YAlWO6 (P312, No. 149) was studied in HSE, where its calculated direct gap Eg^dir equals 4.77 eV. Within HSE, rutile TiO2 (P4_2/mnm, No. 136) is found to have a calculated direct gap Eg^dir of 3.39 eV. Experiment gives it a smallest direct gap of 3.2 eV (rutile). Within HSE06+D3, PdPtBr4 (R-3, No. 148) is found to have a calculated direct gap Eg^dir of 2.13 eV, a calculated Eg (with SOC) of 1.80 eV, a ρ of 6.57 g/cm3 and a formation energy with respect to competing phases of 54 meV per atom. NaLiSiF6 (P321) was studied in HSE, where its calculated direct gap Eg^dir equals 10.32 eV. Sr2Cu3O4Cl2 (I4/mmm, No. 139) was studied in HSE, where its calculated direct gap Eg^dir equals 3.60 eV. PdSeS (P2_12_12_1, No. 19) was studied in HSE, where its calculated direct gap Eg^dir equals 1.54 eV. In experiments on PdSeS (alloy, Pbca), the band gap is 0.65 eV. Within HSE, Si3As4S12 (P23, No. 195) is found to have a calculated direct gap Eg^dir of 1.57 eV. CsLa2Cl7 (Cmcm, No. 63) was studied in HSE, where its calculated direct gap Eg^dir equals 5.26 eV.